First-principles data

[DFT (LDA)] W2C (tungsten hemicarbide) [Pbcn]: near-Fermi-level density of states (DOS, window half-width ≈ 0.4 eV) = 0.473 states/eV per atom
[DFT-PBE] SnSi5C6 [R3], -2.25% strain applied along the [1-100] axis: strain energy = 7.769 meV atom⁻¹, applied uniaxial stress (σ > 0 for tension) = -9.673 GPa
[DFT-PBEsol] monoclinic InGaO3 [C2/m], +4.5% biaxial strain in the (010) plane, other dimensions held: ⟨d_NN⟩ = 1.947 Å, shortest Ga nearest-neighbour distance = 1.878 Å, longest Ga–neighbour distance in the first coordination sphere = 1.945 Å
[DFT (LDA)] InGaSe2, isolated sheet, biaxial in-plane strain ε = +0.75%: theoretical direct band gap = 1.340 eV
[DFT (LDA)] VAu4 [I4/m], (110) plane strained biaxially by -1.2%: near-Fermi-level density of states (DOS, window half-width ≈ 0.2 eV) = 0.950 states/eV per atom, degree of spin polarisation around E_F = 75.63 %, largest atomic spin magnetic moment = 1.712 μ_B, strain energy = 2.626 meV atom⁻¹, mean in-plane stress σ_∥ (positive = tensile) = -2.208 GPa; vs measured: unstrained VAu4 (I4/m): ordered moment 1 μB (for V, pulsed-field magnetization)
[WC] GdScO3 (gadolinium scandium oxide) [P3m1]: largest atomic spin magnetic moment = 6.886 μ_B
[AM05] YAlO3 [Imma]: direction-averaged hole mass m_h (harmonic mean) = 0.990 m_0
[DFT (LDA)] fergusonite yttrium orthotantalate [C2/c] (remark: doubtful: it includes the strain energy of another functional's geometry): E − E(C2/m) = -107.0 meV atom⁻¹
[DFT-r2SCAN] α-Fe2O3 [R-3c], +3% biaxial strain in the (0001) plane: lattice strain Δd/d_0 of the (0001) planes = -2.798 %
[PBE+D3(BJ)] MoSeTe [P63mc]: total energy with respect to the P-6m2 configuration with 0% unlike-atom pairs = -6.600 meV atom⁻¹
[WC] Mg3Be3Zn2S8 [C2/m]: theoretical E_g = 1.0 eV
[DFT-PBEsol] HfZrO4 (hafnium zirconate) [Pc], +1% (001) biaxial strain, out-of-plane dimension fixed: direction-averaged hole mass m_h (harmonic mean) = 1.742 m_0, strain energy = 3.237 meV atom⁻¹, mean in-plane stress σ_∥ (positive = tensile) = 5.143 GPa
[DFT-r2SCAN] ZrTiWC [P-6m2]: theoretical E_g = 0.0 eV
[SevenNet-l3i5 (machine-learned potential)] hexagonal rhenium diboride, at a pressure of 6 GPa: volume = 9 Å^3/atom; vs measured: ReB2 (P63/mmc) at ambient pressure: volume 9.08 Å³/atom (diffraction)
[DFT-PBE] CoTe [P63/mmc], +0.75% biaxial strain in the (0001) plane (remark: without LO-TO splitting): highest-frequency Γ mode without LO–TO splitting = 222 cm⁻¹
[DFT-PBEsol] MnFe2Pd4Ni5 [Pmm2]: near-Fermi-level density of states (DOS, window half-width ≈ 0.4 eV) = 0.830 states/eV per atom, degree of spin polarisation around E_F = -41.64 %, largest atomic spin magnetic moment = 3.436 μ_B